First-principles data

DFT (PBEsol) run on NaYbF3 in Pm-3m (remark: doubtful: two programs disagree under PBEsol) finished: enthalpy of formation = -3.51 eV per atom
r2SCAN+SOC run on Cs2CrClBr5 in I4mm finished: density of states within about 0.2 eV of the Fermi energy = 0.869 states/eV per atom, largest local magnetic moment (spin contribution) = 2.859 Bohr magnetons, maximum on-site orbital magnetic moment (absolute value) = 0.022 Bohr magnetons
HSE06 hybrid DFT run on Sr2ZrSnO6 in C2/m, on the lattice of Sr2ZrTiO6 finished: theoretical lowest direct band-gap energy E_dir = 6.258 eV
MACE-MPA-0 (machine-learned potential) run on FeZn2 in Pnma (remark: without LO-TO splitting) finished: ω_max(Γ) = 216 cm-1
DFT (PBEsol) run on LaLuO3 in P3m1, (11-20) biaxial strain, ε_∥ = +1.6%, ε_⊥ = 0 (remark: doubtful) finished: harmonic average of the effective mass of holes over crystal directions = 1.159 m_0
DFT (PBEsol) run on ordered NiGe0.25Si0.75 in P4mm finished: enthalpy of formation = -0.46 eV per atom
HSE06+D3 run on C6H4F4Br2P2 in P-1, under 3 GPa finished: largest C–ligand distance in the first coordination shell = 1.341 Å, ΔV/V = -18.89 %
SevenNet-l3i5 (machine-learned potential) run on Ca4Nb2O9 in P63/m (remark: without LO-TO splitting) finished: ω_max(Γ) = 779 cm-1
HSE06 hybrid DFT run on Ga7NP3As3 in R3m finished: theoretical VBM–CBM gap = 0.00 eV
HSE06+D3 run on 1T-HfSe2 in P-3m1, +3% [1-100] uniaxial strain finished: conduction-band effective mass = 0.46 m_0
DFT (PBEsol) run on Pt4GeS5 in R-3m finished: enthalpy of formation = -0.10 eV per atom
r2SCAN meta-GGA run on BaPb3 in R-3m finished: V/N = 34.3 A^3/atom
r2SCAN+D3(BJ)-ATM run on Sc3Ga2Al2N7 in R3m, +2.4% [11-20] uniaxial strain, lateral dimensions fixed finished: theoretical VBM–CBM gap = 1.05 eV
rev-vdW-DF2 run on MoSn3S8 in P3m1 finished: V/N = 21.8 A^3/atom
rMS-RPBEl run on InHf3Bi5 in P6/mmm finished: theoretical VBM–CBM gap = 0.00 eV
SevenNet-0 (machine-learned potential) run on ordered Fe3Ga0.5Al0.5 in P4/mmm finished: V/N = 12.2 A^3/atom
DFT-LDA run on Ti6NiAs2 in P-62m finished: density of states within about 0.2 eV of the Fermi energy = 0.824 states/eV per atom
r2SCAN meta-GGA run on elpasolite Cs2NaSmCl6 finished: density of states within about 0.2 eV of the Fermi energy = 0.836 states/eV per atom, spin polarisation of the electronic states near the Fermi level = 100 %, largest local magnetic moment (spin contribution) = 4.979 Bohr magnetons
DFT-LDA run on C12H32N2O9 in C2 finished: theoretical lowest direct band-gap energy E_dir = 4.310 eV
DFT (PBEsol) run on dhcp Al, under biaxial strain of +2.25% in the (0001) plane finished: V/N = 16.7 A^3/atom [expt.: unstrained Al (Fm-3m): volume = 16.41 Å³/atom (diffraction)]
PET-OMAD-S (machine-learned potential) run on Y6ScInN8 in P2/m finished: enthalpy of formation = -1.63 eV per atom
r2SCAN meta-GGA run on Ta2VWN4 in P3m1 finished: theoretical VBM–CBM gap = 0.00 eV
DFT (PBEsol) run on L12 Ni3In, +4.5% [001]/[110] shear strain finished: density of states within about 0.2 eV of the Fermi energy = 1.042 states/eV per atom, avg. Fermi velocity v_F = 2.295 10⁵ m/s, spin polarisation of the electronic states near the Fermi level = -45.26 %, largest local magnetic moment (spin contribution) = 0.246 Bohr magnetons, total energy per atom referenced to zero strain = 8.467 meV atom⁻¹, stress in shear = 4.824 GPa
DFT (PBEsol) run on Bi2SbS2 in C2/m finished: density of states within about 0.2 eV of the Fermi energy = 0.092 states/eV per atom